DFT results

| crystal | symmetry | case | method | remark | result | experiment |
|---|---|---|---|---|---|---|
| spinel MgRh2O4 | Fd-3m | temperature: 300, grain: 20 | Boltzmann equation in r2SCAN | - | directionally averaged lattice thermal conductivity κ_L at 300 K from the r2SCAN phonon BTE 55.93 W m-1 K-1; worst-direction phonon thermal conductivity k_ph at 300 K (Boltzmann transport, r2SCAN) 55.93 W m-1 K-1; κ_L,max/κ_L,min at 300 K (r2SCAN, BTE) 1.00; mean ratio of phonon line width to phonon frequency at 300 K (DFT-BTE, r2SCAN) 0.5 %; ratio of coherence conductivity κ_c to total lattice thermal conductivity κ_L at 300 K (BTE with the r2SCAN functional) 1 %; κ_L (r2SCAN, T = 300 K, grain size 20 nm) 8.2 W m-1 K-1 | - |
| Ba2NI | R-3m | - | G0W0@r2SCAN (with r2SCAN's spin-orbit coupling added) | - | calculated direct QP gap (G₀W₀+SOC) 2.07 eV; calculated ΔE_g (direct minus fundamental, SOC-corrected G0W0) 0.00 eV | - |
| Lu3Ru2Ge3 | Cmcm | - | r²SCAN | - | mean atomic volume 18.9 Å³ per atom | - |
| scandium sesquitelluride | R-3c | non-spin-polarized | r2SCAN+rVV10 | - | ΔH_f -1.41 eV/atom | - |
| KTlGe | P63/mmc | - | r2SCAN+rVV10 | - | mass density 5.41 g/cc; ΔE vs. competing phases 113 meV/atom; E_coh 2.52 eV/atom; DOS at the Fermi level 0.04 per eV per atom | - |
| Si3(BO3)4 | I-43d | - | r2SCAN+rVV10 | - | net magnetization 0.00 μB/atom | - |
| barium hydride chloride | P4/nmm | - | HSE06 | - | calculated smallest direct gap 4.43 eV | - |
| K4In13Bi10 | I-43m | - | r2SCAN+rVV10 | - | ΔH_f -0.19 eV/atom | - |
| niobium diantimonide | C2/m | - | PBEsol, fully quasi-harmonic | - | full-QHA α_V/3 at 300 K (PBEsol) 8.1 ppm/°C | - |
| Ba2AsI | R-3m | - | strained cells' stresses (r2SCAN+rVV10) | - | longitudinal modulus used as AMSET input 49 GPa | - |
| Pt7Al | P4/mmm | - | PBEsol | - | intrinsic resistivity at 300 K 21.6 μΩ-cm | - |
| MnWN2 | R3m | - | HSE06 | - | calculated E_gap 1.33 eV | - |
| BeCo2O4 | Fd-3m | - | r2SCAN+U | - | net magnetization 0.00 μB/atom | - |
| LiNi2O4 | Imma | - | r2SCAN+U | - | mean atomic volume 9.2 Å³ per atom | - |
| AgAlTe2 | I-42d | - | r2SCAN+rVV10 | - | calculated smallest direct gap 1.71 eV | band gap 2.27 eV |
| CsSiBr3 | R-3m | - | r2SCAN+rVV10 | - | ΔH_f -1.07 eV/atom | - |
| boron subarsenide (B6As) | - | - | r²SCAN | - | mean atomic volume 9.2 Å³ per atom | - |
| Na16PdO7 | Fm-3m | gap: G0W0, wavelength: 589, thickness: 500 | an independent-particle absorption spectrum (r2SCAN, shifted to G0W0's gap) | - | calculated absorption onset relative to the band gap 0.10 eV; real part of the complex refractive index at 589 nm 2.11; birefringence at 589 nm 0.000 | - |
| Li4FeAs2 | Pma2 | - | r²SCAN | - | largest principal effective mass of holes 1.29 m₀; splitting between the top two valence bands at the VBM 0.31 eV; minimum CB to CB+1 separation ΔE_min around the CBM 0.00 eV; minimum splitting between the top two valence bands near the VBM 0.10 eV; energy separation between the CBM and the opposite-spin conduction band edge 0.00 eV; energy separation between the VBM and the opposite-spin valence band edge 0.00 eV | - |
| Pd3Cu2Zn | P-3m1 | - | PBEsol | - | ΔH_f -0.32 eV/atom | - |
| calcium diantimonide | P21/m | - | r2SCAN+rVV10 | - | mean atomic volume 28.7 Å³ per atom | - |
| KGaTe2 | I-42d | - | crystal optics for second-harmonic generation (r2SCAN+rVV10's bands, shifted to HSE06's gap) | - | shortest phase-matched second-harmonic wavelength 845 nm; birefringence at 1550 nm 0.098 | - |
| Zr2N2Se | P63/mmc | - | r²SCAN | - | mass density 6.27 g/cc; ΔE vs. competing phases -155 meV/atom; E_coh 6.59 eV/atom | - |
| Na5PrW4O16 | I41/a | - | r²SCAN | - | ΔH_f -2.49 eV/atom | - |
| KBeB3N4 | Pmma | temperature: 300 | PBEsol | - | phonon thermal conductivity κ_ph in the best heat-conducting direction at 300 K (Boltzmann transport, PBEsol functional) 31.27 W m-1 K-1; PBEsol-BTE mean phonon thermal conductivity at 300 K neglecting phonon-isotope scattering 23.79 W m-1 K-1; relative contribution of four-phonon processes to the scattering of heat-carrying modes at 300 K, from the Boltzmann transport equation with the PBEsol functional 10 %; thermal-conductivity-weighted median phonon mean free path Λ_50 at 300 K (Boltzmann transport, PBEsol) 20.2 nm | - |
| beta-cadmium monouranate | - | - | r2SCAN+D4 | - | net magnetization 0.00 μB/atom | - |
| Sn2OF2 | C2/m | gap: G0W0, wavelength: 589, thickness: 500 | r2SCAN with independent particles and G0W0's gap | - | polarization-dependent absorption edge shift 0.38 eV; optical absorption coefficient α at 589 nm 0.00 per μm; IPA optical dielectric constant 3.77; Abbe number 21.0 | - |
| La2Al2I | P-6m2 | - | r2SCAN+rVV10 | - | mean atomic volume 29.4 Å³ per atom | La2Al2I (P63/mmc): volume 29.14 Å³/atom (diffraction) |
| Ti8Nb2Al2Sn3 | P-6m2 | - | r²SCAN | the magnetic order is undecided | maximum on-site magnetic moment 0.38 μ_B; spontaneous magnetization 0.02 T; magnitude of the spin polarisation P at the Fermi energy 16 % | - |
| Li2PtP | R3m | - | r²SCAN | - | calculated E_gap 0.00 eV | - |
| CaGaAlAs2 | R3m | start: r²SCAN | G0W0@r2SCAN | - | smallest direct quasiparticle gap from G0W0 on top of r2SCAN 1.10 eV; difference between the direct and fundamental band gaps (G0W0 from r2SCAN) 0.09 eV | - |
| NiHfS2 | P-3m1 | - | HSE06 | - | calculated smallest direct gap 1.34 eV | - |